Computed values

In experiments on CrLuO4 (I41/amd), the volume is 12.71 Å³/atom (diffraction). When zircon-type CrLuO4 is calculated with DFT-r2SCAN, the cell volume per atom is 12.6 Å^3/atom. When Ag9Cu (Pmmm) is calculated with EAM (force field), the cell volume per atom is 16.6 Å^3/atom. When Hf2CoSn (P21/m) is calculated with DFT-r2SCAN, the cell volume per atom is 19.4 Å^3/atom. When AlN2Sc (P4/nmm) is calculated with PET-MAD-S 1.6 (machine-learned potential), the cell volume per atom is 9.9 Å^3/atom.